## ErPdSn in P-62m, no spin
r²SCAN results
cell volume per atom: 21.2 A^3/atom

## monoclinic CdCu₂GeTe₃Se in Cm
HSE06 with spin-orbit coupling where it matters, at 300 K results
hole density-of-states effective mass (HSE06): 0.42 m₀

## orthorhombic Cu₂PSe₃ in Pnnm
r²SCAN+rVV10 results
enthalpy of formation: -0.17 eV per atom

## YSbSe3 in Pnma
HSE06 results
calculated bandgap energy: 1.70 eV

## beta-Rb2CO3 in Pnma
r²SCAN results
calculated bandgap energy: 3.90 eV

## tetragonal Co₅Fe₁₁(110) surface in P4/mmm
RPBE results
ΔE_O (RPBE): -0.655 eV

## orthorhombic Ni₃W in Pmmn
r²SCAN results
cell volume per atom: 11.6 A^3/atom

## Mg3BN3 in P4/mmm, Zn on B's site
a hydrogen-like model (on r²SCAN's band mass) results
remark: a hydrogen-like estimate
energy of the defect's acceptor level (E_VBM = 0): 0.06 eV
deepest defect energy level (above the VBM or below the CBM, whichever is closer): 0.06 eV

## Ca2Nb2O7 in P21, P on O's site
r²SCAN, against HSE06's band edges results
defect emission peak energy: 2.37 eV
classical capture barrier: 1.54 eV

## monoclinic Zn₃P₂S₈ in C2
an optimally tuned hybrid (PBE-based) results
tuned short-range Fock exchange fraction α: 32.1 %
spatial spread of the Wannier orbital on which the hybrid functional is tuned: 1.90 Å²

## tetragonal Co₂LaAs₂ in I4/mmm
r²SCAN results
net magnetic moment μ: 0.41 μB per atom
measured: net moment = 0.176 μB/atom (with 1.98 Co atoms per formula unit, at 10 K, from the magnetisation in a field, on a polycrystal)

## La4Bi2S9 in Pnma
HSE06 results
calculated bandgap energy: 1.70 eV

## Hg2BeTe3 in Cmc21, start: HSE06
G0W0 from HSE06 with spin-orbit coupling results
calculated bandgap energy: 1.26 eV

## trigonal MgAg₁₆Ca₇Se₁₆ in P3̄m1
r²SCANh results
enthalpy of formation: -0.99 eV per atom

## triclinic Au₃SbN₂₀O₅₆(001) surface in P1̄
r²SCAN+rVV10 results
remark: may be polar
specific surface energy: 0.34 J/m^2

## monoclinic Rb₂Ti₄O₉ (rubidium tetratitanate) in C2/m
r²SCAN+U results
bulk modulus: 75 GPa

## monticellite (calcium magnesium orthosilicate) in Pnma
HSE06 results
calculated bandgap energy: 6.53 eV

## pyrochlore gadolinium zirconate
r²SCAN+rVV10 results
largest atom-resolved magnetic moment: 6.86 μ_B
magnetization: 0.00 T
energy gain of the FM state over the most stable alternative spin configuration: -2 meV per magnetic atom

## Hf3CN2 in P-3m1
r²SCAN results
net magnetic moment μ: 0.00 μB per atom

## monoclinic ordered AuIn₀.₅Ga₀.₅ in P2₁/m, neutral indium vacancy (VIn), In-rich
r²SCAN results
formation enthalpy: 1.19 eV

## ullmannite-type IrSbSe(100) surface
r²SCAN results
ionization energy: 5.08 eV

## orthorhombic Cu₂GeTe₂S in Imm2
r²SCAN+rVV10 results
shear modulus G: 26 GPa
Young's modulus: 69 GPa

## cubic TbLiCs₂Cl₆ in Fm3̄m
r²SCAN+rVV10 results
enthalpy of formation: -2.54 eV per atom

## tetragonal PbBaBr₂F₂ in P4mm
HSE06 results
cell volume per atom: 24.1 A^3/atom